Simulation summary

Task: estimate the rSCAN result for Sr2Cu2Ag (space group Immm).
Answer: density of states within about 0.2 eV of the Fermi level 0.549 states/eV per atom

Q: What does HSE06 hybrid DFT give for CaCd2PdPt (space group Cmcm) (on the lattice of CaMg2PdPt)?
A: The density of states within about 0.2 eV of the Fermi level is 0.280 states/eV per atom.

Task: estimate the WC result for Ta5Nb2 (space group R-3m).
Answer: density of states within about 0.2 eV of the Fermi level 1.393 states/eV per atom

Task: estimate the DFT (PBEsol) result for Hf3ZrIn2C2 (space group P3m1).
Answer: density of states within about 0.2 eV of the Fermi level 0.260 states/eV per atom, shear modulus (Hill average) 96.75 GPa, Young's modulus (Hill average) 234.9 GPa, elastic constant C11 284.7 GPa, elastic constant C12 71.31 GPa and elastic constant C13 67.56 GPa

Task: estimate the OFR2 result for BaAgGa3 (space group I4mm) (+1.6% biaxial strain in the (001) plane).
Answer: density of states within about 0.2 eV of the Fermi level 0.429 states/eV per atom and mean in-plane stress, positive in tension 1.221 GPa

Q: What does HSE06 hybrid DFT give for titanium mononitride (+2.4% biaxial strain in the (111) plane)?
A: The density of states within about 0.2 eV of the Fermi level is 0.334 states/eV per atom, the mean Fermi velocity is 8.828 10⁵ m/s, the energy relative to the unstrained cell is 20.58 meV/atom and the mean in-plane stress, positive in tension is 14.14 GPa.

Q: What does LDA+SOC give for AgSF6 (space group Fm-3m)?
A: The density of states within about 0.2 eV of the Fermi level is 0.175 states/eV per atom.

Q: What does SCAN give for KSr3Zn2 (space group P4mm)?
A: The density of states within about 0.2 eV of the Fermi level is 0.860 states/eV per atom.

Task: estimate the DFT-LDA result for Mn2FeSi (space group P4/mmm) (on the lattice of Mn2FeZn).
Answer: density of states within about 0.2 eV of the Fermi level 1.179 states/eV per atom, mean Fermi velocity 2.372 10⁵ m/s, spin polarisation near the Fermi level -19.48 % and largest spin moment on one atom 2.051 μB

Q: What does r2SCAN meta-GGA give for ZrNi2Si2 (space group I4/mmm)?
A: The density of states within about 0.2 eV of the Fermi level is 0.546 states/eV per atom.

Task: estimate the DFT (PBEsol) result for MnFe3 (space group Pm-3m) (remark: doubtful).
Answer: density of states within about 0.2 eV of the Fermi level 1.593 states/eV per atom, mean Fermi velocity 2.838 10⁵ m/s and largest spin moment on one atom 0.000 μB

Task: estimate the HSE12s result for Co2TaSi2 (space group I4/mmm).
Answer: density of states within about 0.2 eV of the Fermi level 0.315 states/eV per atom

Task: estimate the r2SCAN meta-GGA result for Cu2PtNi (space group Pmmm) (remark: doubtful: the average over energy may be far from the value at the Fermi level itself, and can even change the other way).
Answer: density of states within about 0.2 eV of the Fermi level 1.130 states/eV per atom

Task: estimate the HISS result for Sc5Co4Ni (space group P4/mmm) (+0.8% uniaxial strain along [100]).
Answer: density of states within about 0.2 eV of the Fermi level 0.313 states/eV per atom, spin polarisation near the Fermi level 18.85 %, largest spin moment on one atom 1.576 μB, energy relative to the unstrained cell 0.553 meV/atom and uniaxial stress, positive in tension 1.218 GPa

Task: estimate the DFT (PBEsol) result for Sc3C2 (space group R-3c).
Answer: density of states within about 0.2 eV of the Fermi level 0.704 states/eV per atom, shear modulus (Hill average) 65.70 GPa, Young's modulus (Hill average) 169.3 GPa, energy relative to the P-3m1 structure 19.24 meV/atom, Poisson's ratio (Hill average) 0.289 and longitudinal speed of sound in a polycrystal 7.890 km/s

Task: estimate the vdW-DF3-opt1 result for Ba2MgCd3Ge4 (space group C222) (remark: doubtful).
Answer: density of states within about 0.2 eV of the Fermi level 0.389 states/eV per atom

Task: estimate the HSE06 hybrid DFT result for Nb5Hf (space group C2/m) (-1.5% uniaxial strain along [100]).
Answer: density of states within about 0.2 eV of the Fermi level 1.101 states/eV per atom, energy relative to the unstrained cell 1.361 meV/atom and uniaxial stress, positive in tension -1.968 GPa

Q: What does HSE06 hybrid DFT give for SrCuGe (space group P63/mmc) (+1.6% biaxial strain in the (11-20) plane)?
A: The density of states within about 0.2 eV of the Fermi level is 0.409 states/eV per atom, the energy relative to the unstrained cell is 2.581 meV/atom and the mean in-plane stress, positive in tension is 1.157 GPa.

Q: What does DFT (PBEsol) give for L1₁-ordered PtCu?
A: The density of states within about 0.2 eV of the Fermi level is 0.429 states/eV per atom, the mean Fermi velocity is 7.348 10⁵ m/s, the Drude plasma energy (mean over directions) is 7.037 eV, the Drude plasma energy (in the basal plane) is 7.876 eV, the Drude plasma energy (along c) is 4.948 eV and the resistivity times mean free path, ρλ (mean over directions) is 8.205 10⁻¹⁶ Ω m².

Task: estimate the N12 result for Zr2Al3Ge (space group Pmm2).
Answer: density of states within about 0.2 eV of the Fermi level 0.412 states/eV per atom

Q: What does DFT-LDA give for AgHfZn4 (space group P6/mmm) (on the lattice of MgHfZn4)?
A: The density of states within about 0.2 eV of the Fermi level is 0.388 states/eV per atom.

Task: estimate the HSE06 hybrid DFT result for RuRh4Al5 (space group P4/m).
Answer: density of states within about 0.2 eV of the Fermi level 0.123 states/eV per atom

Task: estimate the DFT-LDA result for Ru2RhAl3 (space group P4/mmm).
Answer: density of states within about 0.2 eV of the Fermi level 0.611 states/eV per atom

Task: estimate the DFT (PBEsol) result for aluminum (space group P-62m) (remark: doubtful: the k-mesh, or the interpolation on it, may be too coarse).
Answer: density of states within about 0.2 eV of the Fermi level 0.405 states/eV per atom

Task: estimate the r2SCAN meta-GGA result for D022 TaAl3 (space group I4/mmm) (+2% biaxial strain in the (001) plane).
Answer: density of states within about 0.2 eV of the Fermi level 0.154 states/eV per atom, mean Fermi velocity 3.173 10⁵ m/s, energy relative to the unstrained cell 12.86 meV/atom and mean in-plane stress, positive in tension 6.312 GPa

Task: estimate the r2SCAN+SOC result for ZrAuZn4 (space group P6/mmm) (+1.6% biaxial strain in the (11-20) plane).
Answer: density of states within about 0.2 eV of the Fermi level 0.395 states/eV per atom

Q: What does DFT-LDA give for Fe3Ga (space group Immm) (-1% uniaxial strain along [010])?
A: The density of states within about 0.2 eV of the Fermi level is 1.214 states/eV per atom, the mean Fermi velocity is 1.765 10⁵ m/s, the spin polarisation near the Fermi level is 2.18 % and the largest spin moment on one atom is 1.728 μB.
When unstrained Fe3Ga (Fm-3m) is measured, the ordered moment is 2.5 μB (for Fe).

Task: estimate the DFT (PBEsol) result for CoCN2 (space group P63/mmc) (-2% biaxial strain in the (0001) plane).
Answer: density of states within about 0.2 eV of the Fermi level 0.354 states/eV per atom, energy relative to the unstrained cell 5.067 meV/atom and mean in-plane stress, positive in tension -4.862 GPa

Task: estimate the DFT (PBEsol) result for Mg2Y2LuIn (space group P-3m1) (-0.75% biaxial strain in the (0001) plane).
Answer: density of states within about 0.2 eV of the Fermi level 0.833 states/eV per atom, energy relative to the unstrained cell 1.215 meV/atom and mean in-plane stress, positive in tension -1.078 GPa

Q: What does MS-B86bl give for Hf3Pt2 (space group P-3m1)?
A: The density of states within about 0.2 eV of the Fermi level is 0.902 states/eV per atom.

Q: What does HISS give for RhSn2 (space group I4/mcm) (-1% biaxial strain in the (001) plane)?
A: The density of states within about 0.2 eV of the Fermi level is 0.274 states/eV per atom, the energy relative to the unstrained cell is 3.274 meV/atom and the mean in-plane stress, positive in tension is -2.720 GPa.

Q: What does r2SCAN meta-GGA give for TiRh5 (space group Cmmm) (at 10 GPa)?
A: The density of states within about 0.2 eV of the Fermi level is 0.976 states/eV per atom.